strontium scandium iridium oxide Sr3Sc2Ir2O12 (#86) | DFT-HSE06 | calculated minimum direct energy gap: 1.19 eV
Lu4HfGe2O12 (#12) | DFT-HSE06 | calculated minimum direct energy gap: 5.99 eV | calculated SOC-corrected band gap: 5.95 eV | mass per unit volume: 9.06 g/cc | E_compound − E_competing phases: 7 meV per atom
barium molybdenum oxide BaMoO4 (#141) | DFT-HSE06 | calculated minimum direct energy gap: 5.45 eV [experimental value: BaMoO4 (I41/a): optical gap 4.43 eV (at an unstated temperature, by optical absorption, on a single crystal)]
CaGeN2 (#33) | DFT-HSE06 | calculated minimum direct energy gap: 4.21 eV | calculated SOC-corrected band gap: 4.21 eV
SrMo4O8 (P-1) | DFT-HSE06 | calculated minimum direct energy gap: 0.96 eV
Ga2As2HBr (#160) | HSE06+D3 | calculated minimum direct energy gap: 1.95 eV | mass per unit volume: 4.70 g/cc
MgHgCd2S4 (I-42m) | DFT-HSE06 | calculated minimum direct energy gap: 2.18 eV
copper beryllium telluride Cu2Be13Te14 (#6) | DFT-r2SCAN | calculated minimum direct energy gap: 0.76 eV